DFT results

crystal & symmetry & lab value & functional & remark & mean atomic volume [Å³ per atom] \\
\hline
Ag2HgGeSe4 & I-42m & - & r2SCAN+D3(BJ) & - & 26 \\
BaCaAl4O8 & Pm & - & DFT-PBEsol & - & 11 \\
B2 LiTl & - & volume = 20.27 Å³/atom (diffraction) & MACE-MPA-0 (machine-learned potential) & - & 21 \\
KZnP & P63/mmc & volume = 24.48 Å³/atom (diffraction) & DFT-PBEsol & - & 24 \\
HfZr5Si3 & Amm2 & - & PET-MAD-S 1.6 (machine-learned potential) & - & 20 \\
ordered In0.5Al0.5Sb & P3m1 & - & DFT-r2SCAN & - & 32 \\
CdGdPd2 & Fm-3m & - & MACE-MPA-0 (machine-learned potential) & - & 20 \\
Sc2Pt10SiGe & I4/mmm & - & PET-OMat-S (machine-learned potential) & - & 16 \\
CrRhAs & P-62m & volume = 14.58 Å³/atom (diffraction) & DFT-r2SCAN & not the ground state & 15 \\
TiVPt6 & P4/mmm & - & DFT-r2SCAN & - & 15 \\
Zn2Hg3Se2Te3 & Cm & - & Stillinger-Weber (force field) & - & 29 \\
MgPbSSe & P2/m & - & MACE-MPA-0 (machine-learned potential) & - & 24 \\
rhombohedral antimony & - & volume = 29.96 Å³/atom (4 K, diffraction) & r2SCAN+SOC & - & 32 \\
Zr5NbBC4 & C2/m & - & MACE-MPA-0 (machine-learned potential) & - & 14 \\
HfZr3Ta4Nb4 & Cm & - & DFT-r2SCAN & - & 19 \\
ordered Pt5In0.5Ga2.5 & P2/m & - & PET-OMat-S (machine-learned potential) & - & 16 \\
K2HfZrO6 & Cm & - & MACE-MPA-0+D3(BJ) (machine-learned potential) & - & 15 \\
NiCu4Al2 & R3m & - & DFT-PBEsol & - & 12 \\
Ti2FeAl3 & P63/mmc & - & EAM (force field) & doubtful: it relaxed to a cell whose proportions differ from the given one's by over 8% & 16 \\
Y4Ir2Pd & R-3m & - & DFT-r2SCAN & - & 23 \\
Lu5ScIrO12 & P1 & - & DFT-r2SCAN & - & 13 \\
Rb4Hg2O & C2/m & - & MACE-MPA-0 (machine-learned potential) & doubtful: it relaxed to a cell whose proportions differ from the given one's by over 8% & 45 \\
ordered Zr0.5Ti0.5Si & Pmn21 & - & MACE-MPA-0 (machine-learned potential) & - & 16 \\
Cu4Al3 & R3m & - & EAM (force field) & - & 13 \\
Mg2Rh2Si & P4/mbm & - & PET-OMat-S (machine-learned potential) & - & 16 \\
ordered Si0.5Ge0.5C & Cm & - & DFT-HSE06 & - & 11 \\
ZrWO4 & I41/amd & - & PET-OMAD-S (machine-learned potential) & - & 10 \\
HfV2O6 & C2/m & - & DFT-PBEsol & - & 14 \\
CuAl2Se3I & Cm & - & DFT-r2SCAN & - & 25 \\
Rh3Ni & Pmmm & - & DFT-PBEsol & - & 13 \\
Sc4SnSe2S & Imma & - & DFT-r2SCAN & - & 21 \\
Ti4C2AsP & P-6m2 & - & DFT-PBEsol & - & 13 \\